{"formula": "Ti₂TaC₃", "sg": "P3̄m1, #164", "xc": "r2SCAN meta-GGA", "cell volume per atom [Å³/atom]": 10.5}
{"formula": "Cs₃H₂F", "sg": "Immm, #71", "xc": "r²SCAN+D3(BJ)-ATM", "cell volume per atom [Å³/atom]": 29.6}
{"formula": "Bi₂SnZr₆", "sg": "P6̄2m, #189", "xc": "DFT (PBEsol)", "cell volume per atom [Å³/atom]": 23.0}
{"formula": "In₂GeS", "sg": "I4̄2d, #122", "xc": "PET-OMAD-S (machine-learned potential)", "cell volume per atom [Å³/atom]": 27.6}
{"formula": "CdGePAs", "sg": "Cc", "xc": "HSE06 hybrid DFT", "cell volume per atom [Å³/atom]": 23.9}
{"formula": "RuOs3Te4Se4", "sg": "C2/m", "xc": "PET-MAD-S 1.6 (machine-learned potential)", "cell volume per atom [Å³/atom]": 21.2}
{"formula": "RhCo₅Mo₂", "sg": "Amm2, #38", "xc": "MACE-MPA-0 (machine-learned potential)", "cell volume per atom [Å³/atom]": 12.1}
{"formula": "BaMg2AuSi", "sg": "Fmm2", "xc": "DFT (PBEsol)", "cell volume per atom [Å³/atom]": 24.0}
{"formula": "GaAgP₂Se₆", "sg": "C2, #5", "xc": "MACE-MPA-0+D3(BJ) (machine-learned potential)", "cell volume per atom [Å³/atom]": 23.5, "experiment": "GaAgP2Se6 (P-31c): volume 23.44 Å³/atom (diffraction)"}
{"formula": "AgRu₃Ti₄", "sg": "Fmmm, #69", "xc": "r2SCAN meta-GGA", "cell volume per atom [Å³/atom]": 15.1}
{"formula": "LaB₂C₆", "sg": "P6/mmm, #191", "xc": "DFT (PBEsol)", "cell volume per atom [Å³/atom]": 11.9}
{"formula": "LaAuAl2", "sg": "C2/m", "xc": "PET-OMat-S (machine-learned potential)", "cell volume per atom [Å³/atom]": 22.7}
{"formula": "In₂CuSbSe₂", "sg": "F222, #22", "xc": "PET-MAD-S 1.6 (machine-learned potential)", "cell volume per atom [Å³/atom]": 27.8}
{"formula": "MnFePt3Ni3", "sg": "Pmmm", "xc": "PET-OMat-S (machine-learned potential)", "cell volume per atom [Å³/atom]": 13.2}
{"formula": "AgBC4N4", "sg": "P-43m", "xc": "HSE06 hybrid DFT", "cell volume per atom [Å³/atom]": 19.3}
{"formula": "Co2PtNi9", "sg": "P-3m1", "xc": "MACE-MPA-0 (machine-learned potential)", "cell volume per atom [Å³/atom]": 11.4}
{"formula": "Al₃Cu₇Ag₂", "sg": "Imm2, #44", "xc": "EAM (force field)", "cell volume per atom [Å³/atom]": 14.3}
{"formula": "Ag₅Te₂S", "sg": "C2/c, #15", "xc": "r2SCAN meta-GGA", "cell volume per atom [Å³/atom]": 25.4}
{"formula": "GaAlP₂S₆Se₂", "sg": "P1, #1", "xc": "r2SCAN meta-GGA", "cell volume per atom [Å³/atom]": 23.7}
{"formula": "PtTi₂SiGe", "sg": "Pmc2₁, #26", "xc": "r2SCAN meta-GGA", "cell volume per atom [Å³/atom]": 15.2}
{"formula": "BeZn3Te4", "sg": "P-43m", "xc": "r2SCAN meta-GGA", "cell volume per atom [Å³/atom]": 26.8}
{"formula": "Hf₆B₃N₂", "sg": "C2/m, #12", "xc": "PET-OMat-S (machine-learned potential)", "cell volume per atom [Å³/atom]": 14.2}
{"formula": "Ni₂Li₃NaK₂O₄", "sg": "C222, #21", "xc": "r2SCAN meta-GGA", "cell volume per atom [Å³/atom]": 13.6}
{"formula": "SnRh₄Y₂Mg₂Si₃", "sg": "Cm, #8", "xc": "PET-OMat-S (machine-learned potential)", "cell volume per atom [Å³/atom]": 17.8}